Formula  Space group  Case  Functional  Remark  Result  measured
Cr2Cl3Br3  -  2D slab  DFT-PBE  -  hole effective mass (harmonic mean over directions) 3.008 m0; maximum site-projected spin moment 2.752 μB  -
Hg2GeO4  Fddd  2D slab, 1 layer  PBE+D3(BJ)  -  hole effective mass (harmonic mean over directions) 6.551 m0  -
Bi7SbTe12  R3m  -  PBE+D3(BJ)  doubtful: the gap is so narrow that the bands may be inverted  hole effective mass (harmonic mean over directions) 0.056 m0  -
aluminum indium gallium selenide AlIn2Ga9Se12  P31m  -  DFT (LDA)  -  hole effective mass (harmonic mean over directions) 0.185 m0  -
sodium lithium silver fluoride NaLi2Ag2F5  Imm2  -  DFT-PBE  doubtful  hole effective mass (harmonic mean over directions) 2.529 m0  -
BiSbTe3  R3m  -  r2SCAN+D3(BJ)  -  hole effective mass (harmonic mean over directions) 0.125 m0  BiSbTe3 (R-3m): hole mass = 0.14 m_e (single crystal, cyclotron mass, p-type metallic sample, Shubnikov-de Haas oscillations)
Al4Sb3As  P-43m  -  DFT (LDA)  -  hole effective mass (harmonic mean over directions) 0.154 m0  -
Ba4Cl3F5  Pm  -  DFT-PBEsol  doubtful  hole effective mass (harmonic mean over directions) 2.903 m0  -
Zn3S2Te  R3  -  DFT-PBEsol  -  hole effective mass (harmonic mean over directions) 0.324 m0  -
mercury zinc sulfide Hg2Zn3S5  R3m  -  DFT-r2SCAN  -  hole effective mass (harmonic mean over directions) 0.393 m0  -
aluminum hafnium oxide Al2HfO5  Cmcm  -  DFT-PBEsol  -  hole effective mass (harmonic mean over directions) 1.047 m0  -
Ba4ZrTiSn2O12  I4/mmm  -  DFT-PBEsol  doubtful  hole effective mass (harmonic mean over directions) 1.359 m0  -
half-Heusler lithium zinc arsenide  F-43m  -  DFT-PBE  -  hole effective mass (harmonic mean over directions) 0.102 m0  -
rhombohedral molybdenum(IV) sulfide  -  -  LDA (VWN)  -  hole effective mass (harmonic mean over directions) 0.675 m0  MoS2 (2H, P63/mmc): hole mass = 0.8 m_e (in the basal plane, 20 K, ARPES)
MgZn3SSeTe2  Pm  -  AM05  -  hole effective mass (harmonic mean over directions) 0.323 m0; enthalpy of mixing ΔH_mix from the Pm end members Mg4SSeTe2 and Zn4SSeTe2 15.85 meV/atom  -
In2SeS  P3m1  2D slab, 3 layers  GLLB-SC  -  hole effective mass (harmonic mean over directions) 2.143 m0  -
TaVMoWO11  R3m  -  DFT (LDA)  doubtful  hole effective mass (harmonic mean over directions) 2.406 m0  -
indium(II) telluride (InTe)  R3m  2D slab, 1 layer  PBE+D3(BJ)  -  hole effective mass (harmonic mean over directions) 3.339 m0  -
hafnium tin oxide Hf2SnO6  -  2D slab  DFT-PBEsol  doubtful  hole effective mass (harmonic mean over directions) 3.174 m0  -
GaAlP2  P-4m2  -  PW91  -  hole effective mass (harmonic mean over directions) 0.284 m0  -
Mg2SnSiN4  I-4  -  DFT-PBEsol  -  hole effective mass (harmonic mean over directions) 1.062 m0; polycrystalline shear modulus in the Voigt-Reuss-Hill approximation 76.65 GPa; Young's modulus (Voigt–Reuss–Hill average) 196.9 GPa; second-order elastic constant C11 226.8 GPa; second-order elastic constant C12 103.3 GPa  -
scandium indium nitride ScInN2  R3m  -  rev-vdW-DF2  -  hole effective mass (harmonic mean over directions) 0.950 m0  -
ScGaO3  C2/m  -  DFT-PBEsol  doubtful  hole effective mass (harmonic mean over directions) 1.354 m0  -
InGaS2  R3m  sheet, 1 layer  SCAN  -  hole effective mass (harmonic mean over directions) 3.375 m0  -
GeBi2Se2Te2  R3m  -  DFT (LDA)  doubtful: the gap is so narrow that the bands may be inverted  hole effective mass (harmonic mean over directions) 0.220 m0  -
ScGeSbTe4  R3m  -  rev-vdW-DF2  doubtful: the gap is so narrow that the bands may be inverted  hole effective mass (harmonic mean over directions) 0.191 m0  -
SnSi2O6  C222  -  DFT-r2SCAN  -  hole effective mass (harmonic mean over directions) 1.955 m0  -
Cd12S9TeSe2  P31m  -  DFT-r2SCAN  -  hole effective mass (harmonic mean over directions) 0.376 m0; enthalpy of mixing ΔH_mix from the P3m1 end members Cd4S3Se and Cd4S3Te -0.798 meV/atom  -
tantalum niobium oxide Ta2Nb4O15  Cm  -  DFT-r2SCAN  -  hole effective mass (harmonic mean over directions) 2.005 m0; enthalpy of mixing ΔH_mix from the Cm end members Ta2O5 and Nb2O5 -4.082 meV/atom  -
magnesium metasilicate (MgSiO3)  C2/m  -  WC  doubtful  hole effective mass (harmonic mean over directions) 8.059 m0  -
Hg3B2O6  R-3c  sheet, 1 layer  DFT (LDA)  doubtful  hole effective mass (harmonic mean over directions) 7.180 m0  -
Mo3S4Se2  Cm  sheet, 2 layers  DFT-r2SCAN  -  hole effective mass (harmonic mean over directions) 0.987 m0  -